DFT results

When CoPt3 (P4/nmm) is calculated with PET-OMat-S (machine-learned potential), the bulk modulus is 221 GPa.
When Y2TeS (P63/mmc) is calculated with HSE03, the bulk modulus is 80 GPa.
When HgS2Zr (R-3m) is calculated with PET-OMAD-S (machine-learned potential), the bulk modulus is 25 GPa.
When As3B2In4P3 (P3m1) is calculated with PBEsol, the bulk modulus is 71 GPa.
We ran SevenNet-l3i5 (machine-learned potential) on Al4Fe7Sn (P-3m1) and found that its bulk modulus is 156 GPa.
When ordered InAs0.2Sb0.8 (I-4) is calculated with r²SCAN, the bulk modulus is 45 GPa.
We ran PBEsol on KCaSbBr2Cl4 (C2) and found that its bulk modulus is 13 GPa.
When AgSiU (P63/mmc) is calculated with PBEsol, the bulk modulus is 118 GPa.
When AsB2KO6 (R-3) is calculated with SevenNet-0 (machine-learned potential), the bulk modulus is 60 GPa.
We ran r²SCAN on Ni3OsPt4 (I4/mmm) and found that its bulk modulus is 250 GPa.
When OSe4Y5 (I4/m) is calculated with PBEsol, the bulk modulus is 89 GPa.
Experiment gives CO2 (Pa-3) a bulk modulus of 8 GPa (from measured speeds of sound). When CO2 phase III is calculated with r2SCAN+D3(BJ), the bulk modulus is 10 GPa.